DFT results

| crystal | space group | case | method | remark | result | experimental value |
|---|---|---|---|---|---|---|
| cubic LuN | Fm-3m | - | PBEsol | - | DOS within ~0.2 eV of EF 0.043 states/eV per atom | - |
| monoclinic CuBiBr2I2 | P2/m | under 1.5 GPa | r²SCAN+D3(BJ) | doubtful | direction-averaged hole mass mh (harmonic mean) 0.998 m_0 | - |
| orthorhombic TaSbO5 | Amm2 | - | SevenNet-0 (machine-learned potential) | - | Voigt–Reuss–Hill shear modulus 67.42 GPa; Hill Young's modulus EH 180.0 GPa; maximum phonon frequency at Γ (simulation cell) 942.4 1/cm | - |
| PbSe | Cmcm | +1.2% uniaxial strain along [100] | GFN1-xTB (tight binding) | doubtful: it relaxed to a cell whose proportions differ from the given one's by over 8% | min. optical phonon freq. at Γ (imag. as negative) 30.21 1/cm | - |
| monoclinic InGa2AlO6 | Cm | - | optB88-vdW | doubtful: it includes the strain energy of another functional's geometry | E_f -2.1 eV per atom | - |
| rock-salt CdTe | Fm-3m | - | PBE | - | transverse elastic wave velocity in the polycrystal 1.696 km/s; elastic Debye temperature θD 184.0 K | CdTe (zinc blende, F-43m): Debye temperature = 163 K (from elastic constants); CdTe (zincblende, F-43m): transverse speed of sound = 1.7 km/s (300 K) |
| InGaSe2 | - | isolated sheet | PBE0@PBE | doubtful | valence band maximum below the vacuum level 6.8 eV | - |
| orthorhombic NaTaO3 | Pnma | - | PBE | without LO-TO splitting | highest phonon wavenumber at q = 0 (without LO–TO splitting) 915 1/cm | - |
| trigonal MgZnO2 | P3m1 | -1% strain applied along the [0001] axis | PBEsol | - | a-axis lattice constant 3.273 Å; unit cell dimension c 15.25 Å; mass density 4.284 g cm⁻³; average nearest-neighbour interatomic distance 1.971 Å; shortest O–neighbor distance in the first coordination shell 1.960 Å; distance from O to its farthest first-shell neighbor 1.989 Å | - |
| cubic InF3 | Pm-3m | - | SCAN | - | average volume per atom 18 Å3/atom | InF3 (R-3c): volume = 15.19 Å³/atom (diffraction) |
| WSSe | - | isolated sheet, biaxial strain ε∥ = +1% | PBEsol | without LO-TO splitting | highest phonon wavenumber at q = 0 (without LO–TO splitting) 415 1/cm | - |
| hexagonal MgY2Te4 | P-6m2 | - | GW (G0W0 from PBEsol) | - | calculated VBM–CBM gap 2.0 eV | - |
| rhombohedral Pb2SnTiO6 | R3m | biaxial ε∥ = -2%, (0001) plane | PBE | - | min. optical phonon freq. at Γ (imag. as negative) -93.40 1/cm; one-third of the trace of the high-frequency dielectric tensor 6.659; mean long-wavelength refractive index 2.580; Δn (ne − no) -0.024 | - |
| HfZr2N3 | I4/mmm | - | PBE | - | DOS within ~0.4 eV of EF 0.298 states/eV per atom | - |
| tetragonal Sc5In2N7 | I4/mmm | biaxial ε∥ = -2.25%, (001) plane | PET-OMat-S (machine-learned potential) | - | average volume per atom 12 Å3/atom | - |
| hexagonal Ti3Fe3Sn2 | P-6m2 | - | revTPSS | - | net magnetization 0.6 μB/atom | - |
| trigonal GaNO4 | P3121 | - | MACE-MPA-0 (machine-learned potential) | without LO-TO splitting | highest phonon wavenumber at q = 0 (without LO–TO splitting) 915 1/cm | - |
| ZrTi3O8 | C222 | +1.5% uniaxial strain along [010] | rev-vdW-DF2 | doubtful | direction-averaged hole mass mh (harmonic mean) 2.845 m_0 | - |
| orthorhombic Mg3Cd2O5 | Immm | biaxial ε∥ = +1%, (001) plane | PBE0+D3(BJ) | - | calculated lowest direct bandgap 4.138 eV | - |
| hexagonal AlP | P-6m2 | - | SevenNet-l3i5 (machine-learned potential) | - | elastic Debye temperature θD 451.2 K | AlP (F-43m): Debye temperature = 687 K (300 K) |
| trigonal Te | P3121 | -2.25% uniaxial strain along [11-20] | PET-OMAD-S (machine-learned potential) | - | average volume per atom 32 Å3/atom | unstrained Te (P3121): volume = 33.94 Å³/atom (diffraction) |
| rhombohedral LiVO3 | R-3 | - | PBEsol | - | mass density 3.659 g cm⁻³; average nearest-neighbour interatomic distance 1.792 Å; a-axis lattice constant 4.884 Å; unit cell dimension c 13.96 Å; ⟨dNN⟩ (V site, 6-fold coordination) 1.903 Å | LiVO3 (monoclinic, C2/c): density = 3.0005 g/cm³ |
| tetragonal TaNb2B2 | P4/mbm | biaxial ε∥ = +1.5%, (001) plane | PBE | - | DOS within ~0.2 eV of EF 0.294 states/eV per atom; E_strained − E_unstrained 8.986 meV atom⁻¹; ⟨σ∥⟩ (tension positive) 7.621 GPa | - |
| trigonal HfSnSe3Te | P3m1 | - | PBE+D3(BJ) | - | calculated VBM–CBM gap 0.0 eV | - |